Computed values

We ran PBEsol on CrAlH₆ (space group R-3, rhombohedral) and found that its cell length a is 4.274 Å, its unit-cell edge length c is 11.71 Å, its ρ_calc is 2.287 g/cm3 and its average nearest-neighbor distance is 1.708 Å.
We ran r²SCAN on Ba4BiSbO8 (space group Cmmm) and found that its cell length a is 6.032 Å, its cell length b is 13.49 Å, its unit-cell edge length c is 6.089 Å, its ρ_calc is 6.756 g/cm3 and its average nearest-neighbor distance is 2.235 Å.
When α-N (space group Pa-3) (at 3 GPa) is calculated with HSE06+D3, the cell length a is 5.036 Å, the ρ_calc is 1.457 g/cm3, the average nearest-neighbor distance is 1.100 Å, the distance from nitrogen to the closest atom in its first coordination shell is 1.100 Å, the longest center-to-vertex distance in the N coordination polyhedron is 1.100 Å and the volume change is -25.10 %. As measured, N2 (cubic, Pa-3) at ambient pressure has a = 5.66 Å (cryogenic solid). As measured, N2 (solid, Pa-3) at ambient pressure has a density of 1.026 g/cm³ (solid at low temperature).
We ran PBEsol on MnFe₂Ni₃ (space group P2/m, monoclinic) and found that its cell length a is 4.317 Å, its cell length b is 2.461 Å, its unit-cell edge length c is 6.075 Å, its ρ_calc is 8.816 g/cm3, its average nearest-neighbor distance is 2.449 Å and its interaxial angle β in the conventional cell is 90.67 deg.
We ran r²SCAN on cuprite (Cu₂O) (+1.5% biaxial strain in the (111) plane) and found that its cell length a is 4.262 Å, its ρ_calc is 6.144 g/cm3, its average nearest-neighbor distance is 1.845 Å, its distance from copper to the closest atom in its first coordination shell is 1.842 Å, its longest center-to-vertex distance in the Cu coordination polyhedron is 1.848 Å and its out-of-plane strain normal to (111) is -2.700 %. As measured, unstrained Cu2O (Pn-3m) has a density of 6 g/cm³ (293 to 298 K). As measured, unstrained Cu2O (cuprite, Pn-3m) has a = 4.269 Å.
When Ta₂NbWRu₂ (space group Cmmm, orthorhombic) is calculated with r²SCAN, the cell length a is 4.464 Å, the cell length b is 13.56 Å, the unit-cell edge length c is 3.187 Å, the ρ_calc is 14.48 g/cm3, the average nearest-neighbor distance is 2.741 Å and the distance from tantalum to the closest atom in its first coordination shell is 2.740 Å.
We ran r²SCAN on YSc₂InN₄ (space group P4/mmm, tetragonal) (+2% biaxial strain in the (001) plane) and found that its cell length a is 4.752 Å, its unit-cell edge length c is 4.611 Å, its ρ_calc is 5.576 g/cm3, its average nearest-neighbor distance is 2.305 Å, its distance from indium to the closest atom in its first coordination shell is 2.305 Å and its longest center-to-vertex distance in the In coordination polyhedron is 2.376 Å.
When CaMg₂Sb₂ (space group C2/m, monoclinic) is calculated with PBEsol, the cell length a is 8.034 Å, the cell length b is 4.648 Å, the unit-cell edge length c is 7.462 Å, the ρ_calc is 3.960 g/cm3, the average nearest-neighbor distance is 2.919 Å and the average distance between Mg and its 4 nearest neighbours is 2.860 Å. Experimentally, CaMg2Sb2 (Al2CaSi2 type, P-3m1) has a density of 3.95 g/cm³ (direct density measurement).
We ran r²SCAN on Nb₂VMn₃ (space group P4/mmm, tetragonal) and found that its cell length a is 2.989 Å, its unit-cell edge length c is 8.980 Å, its ρ_calc is 8.312 g/cm3, its average nearest-neighbor distance is 2.575 Å and its average distance between V and its 8 nearest neighbours is 2.534 Å.
We ran r²SCAN on TaPtCu₄ (space group F-43m, cubic) and found that its cell length a is 6.740 Å, its ρ_calc is 13.67 g/cm3 and its average nearest-neighbor distance is 2.519 Å.
We ran r²SCAN on YVOSe2 (space group C2/m) (at 5 GPa) and found that its cell length a is 11.44 Å, its cell length b is 3.642 Å, its unit-cell edge length c is 8.237 Å, its ρ_calc is 6.082 g/cm3, its average nearest-neighbor distance is 2.301 Å and its distance from vanadium to the closest atom in its first coordination shell is 1.983 Å.
We ran r²SCAN on Ti₂Mo (space group C2/m, monoclinic) and found that its cell length a is 4.539 Å, its cell length b is 4.560 Å, its unit-cell edge length c is 5.110 Å, its ρ_calc is 6.472 g/cm3, its average nearest-neighbor distance is 2.543 Å and its interaxial angle β in the conventional cell is 111.6 deg.
When SiP (space group P-3m1, trigonal) (+0.5% biaxial strain in the (0001) plane) is calculated with r²SCAN+D3(BJ), the cell length a is 3.538 Å, the unit-cell edge length c is 7.576 Å, the ρ_calc is 2.389 g/cm3, the average nearest-neighbor distance is 2.262 Å, the distance from phosphorus to the closest atom in its first coordination shell is 2.262 Å and the longest center-to-vertex distance in the P coordination polyhedron is 2.262 Å. Experimentally, unstrained SiP (Cmc21) has a density of 2.4 g/cm³ (powder).
We ran r²SCAN on LaAgPt₂Zn₂ (space group Cccm, orthorhombic) and found that its cell length a is 5.563 Å, its cell length b is 9.751 Å, its unit-cell edge length c is 8.172 Å, its ρ_calc is 11.50 g/cm3, its average nearest-neighbor distance is 2.700 Å and its average distance between Ag and its 8 nearest neighbours is 2.703 Å.
When CaCdZn₂S₄ (space group Amm2, orthorhombic) is calculated with r²SCAN, the cell length a is 4.003 Å, the cell length b is 7.975 Å, the unit-cell edge length c is 11.79 Å, the ρ_calc is 3.631 g/cm3, the average nearest-neighbor distance is 2.416 Å and the distance from zinc to the closest atom in its first coordination shell is 2.332 Å.
When D022 VNi₃ is calculated with r²SCAN, the cell length a is 3.490 Å, the unit-cell edge length c is 7.130 Å, the ρ_calc is 8.682 g/cm3, the average nearest-neighbor distance is 2.468 Å, the distance from nickel to the closest atom in its first coordination shell is 2.468 Å and the longest center-to-vertex distance in the Ni coordination polyhedron is 2.494 Å. Measurements on VNi3 (I4/mmm) find a = 3.55 Å (TiAl3 type (DO22)).
We ran r²SCAN on Heusler ScCo₂Sn and found that its cell length a is 6.178 Å, its ρ_calc is 7.929 g/cm3, its average nearest-neighbor distance is 2.675 Å, its distance from scandium to the closest atom in its first coordination shell is 2.675 Å and its longest center-to-vertex distance in the Sc coordination polyhedron is 2.675 Å. Experimentally, it has a = 6.188 Å (diffraction).
We ran r²SCAN on PtAg₃ (space group Pm-3m, cubic) (+1% uniaxial strain along [111]) and found that its cell length a is 4.057 Å, its ρ_calc is 12.90 g/cm3, its average nearest-neighbor distance is 2.856 Å, its distance from platinum to the closest atom in its first coordination shell is 2.856 Å, its longest center-to-vertex distance in the Pt coordination polyhedron is 2.881 Å and its average strain perpendicular to the loading direction is -0.303 %.
We ran r²SCAN on ScTlGeCl₆ (space group P312, trigonal) and found that its cell length a is 6.744 Å, its unit-cell edge length c is 6.910 Å, its ρ_calc is 3.263 g/cm3 and its average nearest-neighbor distance is 2.597 Å.
We ran r²SCAN on KInC₂O₆ (space group R-3, rhombohedral) (-0.8% biaxial strain in the (0001) plane) and found that its cell length a is 4.923 Å, its unit-cell edge length c is 18.77 Å, its ρ_calc is 3.463 g/cm3, its average nearest-neighbor distance is 1.514 Å, its distance from potassium to the closest atom in its first coordination shell is 2.707 Å and its longest center-to-vertex distance in the K coordination polyhedron is 2.707 Å.
When Zr3S4Te2 (space group P-3m1) (-0.5% biaxial strain in the (0001) plane) is calculated with r²SCAN+rVV10, the cell length a is 3.749 Å, the unit-cell edge length c is 18.70 Å, the ρ_calc is 4.793 g/cm3, the average nearest-neighbor distance is 2.636 Å, the distance from tellurium to the closest atom in its first coordination shell is 2.903 Å and the longest center-to-vertex distance in the Te coordination polyhedron is 2.903 Å.
When L10 AuCu (space group P4/mmm, tetragonal) (-2.4% uniaxial strain along [001]) is calculated with r²SCAN (remark: doubtful: the k-mesh, or the interpolation on it, may be too coarse), the cell length a is 2.841 Å, the unit-cell edge length c is 3.599 Å, the longest center-to-vertex distance in the Cu coordination polyhedron is 2.841 Å and the average strain perpendicular to the loading direction is 1.205 %. As measured, unstrained AuCu (P4/mmm) has a = 2.8, c = 3.67 Å (X-ray diffraction).
We ran r²SCAN on NiCuIn₄ (space group P4/mmm, tetragonal) and found that its cell length a is 4.390 Å, its unit-cell edge length c is 6.249 Å, its ρ_calc is 8.020 g/cm3, its average nearest-neighbor distance is 2.678 Å, its distance from copper to the closest atom in its first coordination shell is 2.718 Å and its longest center-to-vertex distance in the Cu coordination polyhedron is 2.718 Å.
We ran PBEsol on YGa₃ (space group Pm-3m, cubic) and found that its cell length a is 4.208 Å, its ρ_calc is 6.644 g/cm3 and its average nearest-neighbor distance is 2.975 Å.